DFT results

Calculations on MgGa2SSe3 in P1 ([001] axis strained uniaxially by +1%) with PBEsol yield a calculated min. direct gap of 1.957 eV.

As measured, unstrained AlNi (CsCl structure, Pm-3m) has a band gap of 0 eV (metallic, no gap). With LDA, we obtain for AlNi in C2/m (-1.5% biaxial strain in the (001) plane) a calculated Eg of 0.00 eV.

With PBE0@PBE, we obtain for Cd3Bi2S2Cl8 in C2/m a calculated Eg of 4.42 eV.

When unstrained KAgC2N2 (P-31c) is measured, the volume is 23.02 Å³/atom (diffraction). Calculations on KAgC2N2 in R-3m ([1-100] axis strained uniaxially by -3%) with PBEsol yield a volume per atom of 23.1 A^3/atom.

Calculations on MnHfF6 in R-3 with TM yield a net magnetic moment μ of 0.62 μB per atom.

With LDA, we obtain for Ti2Co4IrPt in P4/mmm a calculated Eg of 0.00 eV.

With r2SCAN, we obtain for BaHfSe3 in Amm2 a volume per atom of 28.4 A^3/atom.

With HSE06, we obtain for Y2CoCuO6 in R-3 a highest spin magnetic moment among all atomic sites of 0.956 μB.

Calculations on ordered Zr0.5Ti0.5Te2 in P2/m with r²SCAN+D3(BJ) yield a shortest Ti–neighbor distance in the first coordination shell of 2.787 Å and a maximum first-shell bond length around titanium of 2.800 Å.

With MACE-MPA-0 (machine-learned potential), we obtain for Hf4Ru5In in P4/mmm a lowest zone-centre optic mode frequency (negative when imaginary) of 49.68 cm-1.

With SCAN+rVV10, we obtain for CoZn in Pmmn (cell parameters taken from PdZn) a DOS near EF (about ±0.2 eV) of 0.545 states/eV per atom, an average band velocity magnitude at EF of 4.348 10⁵ m/s, a spin polarisation of the electronic states near the Fermi level of -39.06 % and a highest spin magnetic moment among all atomic sites of 1.646 μB.

With HSE06, we obtain for Cu3Au-type Pt3Ge a compression modulus of 235 GPa.